Computed values

HfVTi2O8 (space group Pmm2) by PBE -> highest spin moment of any atom 1.137 μB
MoSSe (space group P-6m2), -1% biaxial strain parallel to (0001) by GLLB-SC -> calculated bandgap energy 1.2 eV; vs observed: MoSSe (P3m1): band gap 1.96 eV (film, 1 layer, 13 K, scanning tunnelling spectroscopy)
SiSn (space group C2/c), +0.5% biaxial strain parallel to (001) by r2SCAN -> mean atomic volume 27 Å^3/atom
SnPt<sub>2</sub>Se<sub>6</sub> (space group P-3m1), under uniaxial strain of +1% in the [0001] direction by rev-vdW-DF2 -> mean density of states in a window of roughly ±0.2 eV centred on E<sub>F</sub> 0.164 states/eV per atom
PbNbAsO<sub>6</sub> (space group P312) by r2SCAN -> mean atomic volume 14 Å^3/atom
Fe<sub>4</sub>Co<sub>3</sub>Ni (space group Pmm2), -2% biaxial strain parallel to (010) by EAM (force field) -> mean atomic volume 11 Å^3/atom
NbCo2Al (space group P4/mmm) by r2SCAN -> mean density of states in a window of roughly ±0.2 eV centred on E<sub>F</sub> 0.346 states/eV per atom, average electron speed at the Fermi level 3.832 10⁵ m/s, spin polarisation near the Fermi level 85.98 %, Voigt–Reuss–Hill shear modulus 98.05 GPa, isotropic Young's modulus in the Voigt–Reuss–Hill (VRH) scheme 250.8 GPa, elastic stiffness constant C<sub>11</sub> 333.7 GPa
Al<sub>2</sub>PSb (space group P-4m2) by r2SCAN -> ΔH<sub>f</sub> -0.4 eV atom⁻¹
Ni<sub>2</sub>Cu<sub>3</sub>Al<sub>3</sub> (space group P4mm) by PBEsol -> mean density of states in a window of roughly ±0.2 eV centred on E<sub>F</sub> 0.402 states/eV per atom
PNbO4 (space group Cmcm) by r2SCAN+D3(BJ)-ATM -> mean atomic volume 11 Å^3/atom
TaNb<sub>3</sub>P<sub>4</sub> (space group C2/m) by PBEsol -> calculated bandgap energy 0.0 eV
CsRb<sub>2</sub>CoF<sub>5</sub> (space group P4/mbm) by r2SCAN -> total magnetic moment per atom 0.3 μ_B/atom
CsPbClBr2 (space group P4/mmm) by PBE+D3 -> CBM effective mass 0.21 mₑ
ZrN (space group P63/mmc) by PBEsol (remark: doubtful) -> average electron speed at the Fermi level 4.746 10⁵ m/s
TaGe (space group F-43m) by PBEsol -> mass per unit volume 8.731 g/cm^3, mean nearest-neighbour distance 2.502 Å, unit-cell edge length a 5.778 Å, mean distance d<sub>avg</sub> of the 4 nearest atoms from the Ta site 2.502 Å
MgCdAs<sub>2</sub>O<sub>7</sub> (space group C2), using the MgZnAs<sub>2</sub>O<sub>7</sub> cell parameters by HSE06@PBE -> calculated bandgap energy 4.1 eV
ZrTiO<sub>4</sub> (space group Pmn2<sub>1</sub>), +0.8% biaxial strain parallel to (010) by rigid-ion Morse (force field) -> strain energy 1.278 meV/atom, mean in-plane stress σ<sub>∥</sub> (positive = tensile) 1.299 GPa
La<sub>2</sub>LuInO<sub>6</sub> (space group R3) by MACE-MPA-0 (machine-learned potential) -> bulk elastic modulus 121 GPa
TiSn<sub>2</sub>S<sub>3</sub>Se<sub>3</sub>, 2D sheet, uniaxial strain of -0.5% parallel to the shortest primitive vector by WC -> strain energy 0.249 meV/atom, uniaxial stress (tension positive) -0.260 N/m
CuPt-ordered GaAlAs2 (space group R3m), -4.5% uniaxial strain along [0001] by PBEsol -> strain energy 18.65 meV/atom, applied uniaxial stress (σ > 0 for tension) -5.683 GPa
galena (PbS) by PET-OMAD-S (machine-learned potential) -> bulk elastic modulus 53 GPa; vs observed: bulk modulus 52.9 GPa
VTa<sub>5</sub>C<sub>6</sub> (space group P-3m1) by PET-OMAD-S (machine-learned potential) (remark: without LO-TO splitting) -> highest-frequency Γ mode without LO–TO splitting 697 1/cm
BAlNSb (space group Pmm2), at 6 GPa by PET-MAD-S 1.6 (machine-learned potential) -> mean atomic volume 14 Å^3/atom
ScTaO<sub>4</sub> (space group P-4m2) by PBE (remark: doubtful) -> CBM effective mass 0.69 mₑ
Sc<sub>2</sub>TaNbSe<sub>6</sub> (space group R3) by LDA -> mean density of states in a window of roughly ±0.2 eV centred on E<sub>F</sub> 0.517 states/eV per atom
Ge<sub>6</sub>SSe<sub>2</sub>Te<sub>3</sub> (space group C2) by PW91 (remark: doubtful: the gap is so narrow that the bands may be inverted) -> CBM effective mass 0.16 mₑ
Hf2ZrSnS8 (space group I-42m) by r2SCAN -> mass per unit volume 5.467 g/cm^3, mean nearest-neighbour distance 2.484 Å, unit-cell edge length a 6.189 Å, unit-cell parameter c 13.06 Å, mean distance d<sub>avg</sub> of the 2 nearest atoms from the S site 2.527 Å
WTe2, sheet, +1% biaxial strain in its plane by HSEsol -> calculated direct gap E<sub>g</sub>,dir 1.521 eV
PtSTe (space group P3m1), external pressure of 1.5 GPa by r2SCAN+D3(BJ) -> mean atomic volume 20 Å^3/atom
Ge<sub>3</sub>SiO<sub>8</sub> (space group C2/m), under +1.5% shear between [100] and [010] by PBEsol -> hole effective mass (harmonic mean over directions) 1.276 mₑ, strain energy 1.010 meV/atom, stress in shear 2.415 GPa
TaMoSe<sub>4</sub> (space group P-6m2) by rev-vdW-DF2 -> unit-cell edge length a 3.377 Å, unit-cell parameter c 12.93 Å, mass per unit volume 7.705 g/cm^3, mean nearest-neighbour distance 2.573 Å
TiVGeSi<sub>3</sub> (space group C2), under uniaxial strain of +1.6% in the [001] direction by PBE -> d<sub>max</sub> from Ti to its first coordination shell 2.803 Å, average transverse strain -0.320 %